With r2SCAN, we obtain for TaTiRu₃ [Cmcm, no. 63] a volume of 15.0 Å^3/atom. Calculations on In₂Ga₂AsSb₂P [Pm, no. 6] with HSE06 yield a volume of 27.7 Å^3/atom. Calculations on Cd₃Sn₂ZnO₆ [C2, no. 5] with MACE-MPA-0 (machine-learned potential) yield a volume of 18.2 Å^3/atom. Calculations on marcasite osmium dinitride with HSEsol yield a volume of 8.7 Å^3/atom. Calculations on SnCoGe [F4̄3m, no. 216] with r2SCAN yield a volume of 17.0 Å^3/atom. Calculations on SrRuO3 [I4/mcm] (+1% uniaxial strain along [001]) with HSE06 yield a volume of 12.0 Å^3/atom. Measurements on unstrained SrRuO3 (Pnma) find a volume of 12.08 Å³/atom (diffraction). Calculations on InB3As2Sb2 [C2] with PBEsol yield a volume of 18.8 Å^3/atom. With MS-PBEl, we obtain for BaSiSe3 [C2/m] a volume of 30.9 Å^3/atom. With LDA, we obtain for In2AlGaN3As [Cm] a volume of 15.5 Å^3/atom. Calculations on Cs₂KRbAu₂P₂ [Pm, no. 6] (pressurized to 2 GPa) with HSE06 yield a volume of 30.4 Å^3/atom. With HSE06, we obtain for Mg₆TiNb₂Pb₃ [C2/m, no. 12] a volume of 20.3 Å^3/atom. Calculations on Bi₂S₂Te [I4/mmm, no. 139] with PBEsol yield a volume of 26.8 Å^3/atom. With optPBE-vdW, we obtain for CaLaMg₄As₄ [C2/m, no. 12] a volume of 24.2 Å^3/atom. With HISS, we obtain for LaAgTe₂ [P2₁2₁2₁, no. 19] a volume of 33.3 Å^3/atom. With r2SCAN, we obtain for SrZn2O3 [Cmmm] a volume of 13.9 Å^3/atom. With rVV10, we obtain for GeBiTe₃ [R3̄, no. 148] (+3% axial strain in the [11̄00] direction) a volume of 35.0 Å^3/atom. With PET-OMat-S (machine-learned potential), we obtain for MgAl₃ [Fmmm, no. 69] a volume of 17.8 Å^3/atom. With r2SCAN+D4, we obtain for AgIn₃As₂Se₂ [P4̄m2, no. 115] a volume of 28.0 Å^3/atom. With HSE06, we obtain for cubic thallium(I) hexafluorosilicate a volume of 17.8 Å^3/atom. With LDA, we obtain for TiMo₃N₄ [P3̄m1, no. 164] a volume of 9.6 Å^3/atom. Calculations on In₂Ga₂PSb₃ [P3m1, no. 156] (+0.8% axial strain in the [0001] direction) with r2SCAN+rVV10 yield a volume of 29.5 Å^3/atom. With HISS, we obtain for BaZnIn [C2/m, no. 12] a volume of 30.1 Å^3/atom. Calculations on AgAl₅ [P1̄, no. 2] with EAM (force field) yield a volume of 16.6 Å^3/atom. With PBEsol, we obtain for BaLa₂ZnTe₅ [I4/mcm, no. 140] a volume of 31.8 Å^3/atom.